First-principles data

1. HgCd2Te3 (space group I-4m2): LDA+U elastic tensor component C44 20.90 GPa, ν_VRH 0.356, longitudinal acoustic velocity (polycrystalline average) 3.132 km/s, transverse elastic wave velocity in the polycrystal 1.481 km/s, Debye temperature Θ_D from the average sound velocity 154.2 K
2. Sr3ZrSn2O9 (space group Cmmm), -1% biaxial strain in the (010) plane: SCAN theoretical band gap 3.47 eV
3. gamma-CuBr (space group F-43m), +1% biaxial strain in the (111) plane: GFN1-xTB (tight binding) hole effective mass m_h* harmonically averaged over directions 2.133 m_0, ΔE vs. the undeformed cell 1.076 meV atom⁻¹, direction-averaged in-plane stress σ_ip (positive for tension) 0.710 GPa; vs expt.: unstrained CuBr (F-43m): hole mass 1.4 m_e (weighted average)
4. ScGaAl2O6 (space group P-3m1): PBE Debye temperature Θ_D from the average sound velocity 738.3 K
5. GaTe, 2D sheet, +6% in-plane uniaxial strain perpendicular to the shortest lattice vector: PW91 theoretical E_g^dir 1.180 eV
6. SnAl2Zn3O8 (space group Cm): r2SCAN+D3(BJ) electron effective mass m* 0.30 m_0
7. VInAs (space group C2): MACE-MPA-0 (machine-learned potential) (remark: doubtful: it relaxed to a cell whose proportions differ from the given one's by over 8%; without LO-TO splitting) highest Γ-point phonon frequency 194 cm⁻¹
8. LiBO2 (space group P21/c), 6 GPa: GLLB-SC theoretical E_g^dir 10.30 eV; vs expt.: LiBO2 (P21/c) at ambient pressure: optical gap 7.56 eV (vacuum-UV transmission cutoff)
9. V2Cs4O5 (space group C2/c): r2SCAN largest local spin magnetic moment μ_spin 1.660 μB
10. ordered InGa0.5Al0.5O3 (space group P-6m2), (11-20)-plane biaxial strain: +2%: MACE-MPA-0 (machine-learned potential) ΔE vs. the undeformed cell 7.377 meV atom⁻¹, direction-averaged in-plane stress σ_ip (positive for tension) 5.079 GPa
11. Ti2CN (space group R-3m), (0001)-plane biaxial strain: +1.5%: LDA unit-cell edge length a 3.025 angstrom, lattice parameter c 14.51 angstrom, density 5.276 g/cm^3, ⟨d_NN⟩ 2.123 angstrom, shortest center-to-vertex distance in the N coordination polyhedron 2.126 angstrom, longest center-to-vertex distance in the N coordination polyhedron 2.126 angstrom
12. SnNbBa2Se6 (space group P4/mmm): PBE formation energy from the elements -1.02 eV per atom
13. Mn2SrAs2 (space group P-3m1), under biaxial strain of +1.6% in the (0001) plane, other dimensions fixed: BLYP largest local spin magnetic moment μ_spin 4.014 μB; vs expt.: Mn2SrAs2 (P-3m1): ordered moment 3.6 μB (for Mn, give or take 0.2, at 5 K, by neutron diffraction, on a single crystal)
14. HgPbSSe (space group R3m), 2 GPa: LDA theoretical band gap 0.00 eV
15. Zn3SSe2 (space group I-4m2), -3% axial strain in the [001] direction: PBEsol average lateral strain 1.162 %
16. ordered Si0.5Ge0.5 (space group P-3m1), under biaxial strain of +4.5% in the (0001) plane, other dimensions fixed: GFN1-xTB (tight binding) (remark: without LO-TO splitting) highest Γ-point phonon frequency 325 cm⁻¹; vs expt.: Si0.5Ge0.5 (diamond-type random alloy, Fd-3m): highest zone-centre phonon 490 cm⁻¹ (film, 300 K, Raman scattering)
17. HgSO4 (space group F-43m): PBE formation energy from the elements -0.86 eV per atom; vs expt.: HgSO4 (Pmn21): formation enthalpy -166.6 kcal/mol (291 K)
18. ordered MoS1.5Se0.5 (space group P3m1), +0.5% axial strain in the [1-100] direction: GFN1-xTB (tight binding) (remark: doubtful: it relaxed to a cell whose proportions differ from the given one's by over 8%) ΔE vs. the undeformed cell 0.186 meV atom⁻¹, uniaxial stress (+ tensile, − compressive) 0.643 GPa
19. SnCoCu2Se4 (space group C2): LDA (remark: doubtful: it includes the strain energy of another functional's geometry) formation energy from the elements -0.14 eV per atom
20. SnVO4 (space group Pnc2): rSCAN (remark: doubtful: the gap is so narrow that the bands may be inverted) hole effective mass m_h* harmonically averaged over directions 1.587 m_0
21. HfTi2BaO6 (space group R32), 9 GPa: PBEsol unit-cell edge length a 5.519 angstrom, lattice parameter c 12.91 angstrom, density 7.423 g/cm^3, ⟨d_NN⟩ 2.008 angstrom, shortest center-to-vertex distance in the Hf coordination polyhedron 2.023 angstrom, longest center-to-vertex distance in the Hf coordination polyhedron 2.023 angstrom
22. MnCdO2 (space group R-3m), (0001)-plane biaxial strain: +1.5%: PBE (remark: not the ground state) cell volume per atom 12.6 Å³ per atom
23. Ti2Se (space group P-3m1): PBEsol average Fermi velocity 1.850 10⁵ m/s
24. Pt2VSi3 (space group Pmc21): optB88-vdW (remark: doubtful: it includes the strain energy of another functional's geometry) formation energy from the elements -0.50 eV per atom
25. ordered Cd0.5Zn0.5SnO3 (space group R3), (0001)-plane biaxial strain: -1.6%: PBE hole effective mass m_h* harmonically averaged over directions 2.361 m_0, ΔE vs. the undeformed cell 6.556 meV atom⁻¹, direction-averaged in-plane stress σ_ip (positive for tension) -5.019 GPa
26. Sn2CGe (space group R3m), under biaxial strain of +2.25% in the (0001) plane, other dimensions fixed: PBE (remark: doubtful) average Fermi velocity 4.293 10⁵ m/s
27. A-type Lu2O3, (0001)-plane biaxial strain: +1.5%: PBE+D3 min. optical phonon freq. at Γ (imag. as negative) 100.2 cm⁻¹
28. Ga3AlN4 (space group Pm), +1.2% uniaxial strain along [010]: HSE06@PBE theoretical band gap 3.68 eV; vs expt.: Al0.25Ga0.75N (alloy, amorphous): optical gap 4.1 eV (film, from transmission cutoff near 300 nm, UV-visible transmission)
29. Mo3CrO12 (space group Pm), -1% axial strain in the [010] direction: rVV10 unit-cell edge length a 3.999 angstrom, unit cell dimension b 3.612 angstrom, lattice parameter c 14.04 angstrom, density 4.353 g/cm^3, ⟨d_NN⟩ 1.744 angstrom, shortest center-to-vertex distance in the O coordination polyhedron 1.579 angstrom
30. SnS2, 2D sheet: HSE06 E_vac − E_CBM 5.05 eV
31. ZnMgSiO4 (space group Imma), +2.4% axial strain in the [010] direction: r2SCAN theoretical E_g^dir 3.766 eV
32. Cd2CaAs2 (space group P-3m1): PBE elastic tensor component C33 78.63 GPa, elastic tensor component C44 25.77 GPa, ν_VRH 0.256, longitudinal acoustic velocity (polycrystalline average) 3.990 km/s, transverse elastic wave velocity in the polycrystal 2.284 km/s, Debye temperature Θ_D from the average sound velocity 259.1 K